DFT results

Compound	Space group	System	Theory	Remark	Result	measured
TiRuCN	No. 186	pressurized to 6 GPa	r²SCAN	-	mean atomic volume 10.3 A^3/atom	-
Fe2Pt3Ni3 intermetallic	No. 99	ε_biax = +2% in the (001) plane	PBEsol	-	net magnetic moment μ 1.14 μB per atom	-
Sn2GeSi3N8	No. 6	-3% biaxial strain in (001), no Poisson relaxation	PBEsol	-	average electron effective mass 0.36 m0	-
AgHf2Sb3 (silver hafnium antimonide)	No. 115	-	PET-OMat-S (machine-learned potential)	-	E_f -0.31 eV/atom	-
NbWTe4	P-6m2	-	r2SCAN+rVV10	doubtful: it includes the strain energy of another functional's geometry	E_f -0.29 eV/atom	-
CdAs2O6	P-31m	-	HSE06@PBE	-	calculated electronic band gap 3.95 eV	-
Ba2TiSnO6 (barium titanium tin oxide)	No. 123	-	WC	doubtful: it includes the strain energy of another functional's geometry	E_f -2.74 eV/atom	-
SrZrN2 (strontium zirconium nitride)	No. 166	ε_biax = -0.8% in the (0001) plane	PET-MAD-S 1.6 (machine-learned potential)	-	lowest Γ-point phonon frequency excluding acoustic modes (imaginary reported as negative) 108.8 cm-1	-
Al2B4N3Sb3	Amm2	-	r2SCAN+rVV10	-	density of states N(E) averaged over approximately EF ± 0.4 eV 0.182 states/eV per atom	-
SnSb2Se2Te2	R-3m	-	PET-OMat-S (machine-learned potential)	-	mean atomic volume 29.0 A^3/atom	-
ZrHfSi2O8	No. 21	under uniaxial strain of +1% in the [100] direction	HSE06@PBE	-	calculated electronic band gap 5.48 eV	-
TiSn3S8	R-3m	-	PBEsol	-	lattice constant a 7.314 Å; cell parameter along the c axis 17.22 Å; mass per unit volume 4.124 g/cm3; mean NN distance 2.497 Å; shortest Ti nearest-neighbour distance 2.449 Å; d_max from Ti to its first coordination shell 2.449 Å	-
Nb2TiC3 (niobium titanium carbide)	No. 164	-	WC	-	density of states N(E) averaged over approximately EF ± 0.2 eV 0.341 states/eV per atom	-
TaMo	R-3m	+4.5% biaxial strain in the (0001) plane	PBEsol	-	mean atomic volume 17.2 A^3/atom	-
WMoS2Se2	P3m1	-3.6% biaxial strain in the (0001) plane	HSE06@PBE	-	calculated electronic band gap 0.82 eV	WMoS2Se2 (alloy, P63/mmc): optical gap = 1.74 eV (nanostructure, UV-Vis absorbance)
TiTaW2Mo4 intermetallic	No. 166	ε_biax = +1% in the (0001) plane	PBEsol	-	lattice constant a 4.498 Å; cell parameter along the c axis 21.61 Å; mass per unit volume 12.89 g/cm3; mean NN distance 2.687 Å; shortest Ta nearest-neighbour distance 2.710 Å; d_max from Ta to its first coordination shell 2.751 Å	-